Calculated properties

Crystal; Symmetry; System; Theory; Volume [Å³ per atom]; experiment
cubic LuCu5; -; +2% (001) biaxial strain; PET-OMAD-S (machine-learned potential); 13.9; -
InVP2Cl2; Cm; -; PBE+D3(BJ); 23.6; -
AlBN2; Amm2; -; PBE+D3(BJ); 10.4; -
sulvanite copper niobium sulfide; P-43m; -; PBEsol; 20.0; volume = 20.80 Å³/atom (294 K, diffraction)